DFT results

Within DFT-PBEsol, orthorhombic perovskite CaTiO₃ is found to have a formation energy of -3.28 eV/atom. When it is measured, the formation enthalpy is -1661 kJ/mol, or -3.442 eV/atom (298 K, Kubaschewski's thermochemical tables).
PtGeTe (Pca2₁, no. 29) was studied in rev-vdW-DF2, where its formation energy equals -0.42 eV/atom.
Hf2TiN2 (C2/m) was studied in BEEF-vdW, where its formation energy equals -1.42 eV/atom.
Y₅Sc₃As₈ (R-3m, no. 166) was studied in hybrid DFT (HSE06), where its formation energy equals -1.72 eV/atom.
Within PET-MAD-S 1.6 (machine-learned potential), Ba₂Pd₆SiAs (R-3m, no. 166) is found to have a formation energy of -0.75 eV/atom.
Within MACE-MPA-0 (machine-learned potential), BaMg₆Al₂ (P4/mmm, no. 123) is found to have a formation energy of -0.07 eV/atom.
Within r2SCAN+SOC, SrAu₂Cu (R-3m, no. 166) (remark: doubtful: it includes the strain energy of another functional's geometry) is found to have a formation energy of -0.50 eV/atom.
Within SCAN+rVV10, YPd₂Si (P6₃/mmc, no. 194) (remark: doubtful: it includes the strain energy of another functional's geometry) is found to have a formation energy of -0.98 eV/atom.
Within hybrid DFT (HSE06), Mo2Ir3Pt3 (Pm) (remark: doubtful: it includes the strain energy of another functional's geometry) is found to have a formation energy of -0.25 eV/atom.
Within PBEsol+D3(BJ), SiSbS₃ (R-3, no. 148) (remark: doubtful: it includes the strain energy of another functional's geometry) is found to have a formation energy of -0.51 eV/atom.
BaSrPbV2O8 (R3m) was studied in WC (remark: doubtful: it includes the strain energy of another functional's geometry), where its formation energy equals -2.54 eV/atom.
HfZr₅Fe₈In₂ (C2/m, no. 12) was studied in DFT-PBEsol, where its formation energy equals -0.18 eV/atom.
Within TM, VCrGe₂O₈ (Imm2, no. 44) (remark: doubtful: it includes the strain energy of another functional's geometry) is found to have a formation energy of -1.99 eV/atom.
CaTi₂Ga₄ (I4/mmm, no. 139) was studied in DFT-PBEsol, where its formation energy equals -0.49 eV/atom.
Within DFT-PBEsol, Pb₃SeTe₂ (P4/nmm, no. 129) is found to have a formation energy of -0.41 eV/atom.
Within PET-OMat-S (machine-learned potential), Fe₃B₂ (P4/mbm, no. 127) is found to have a formation energy of -0.30 eV/atom.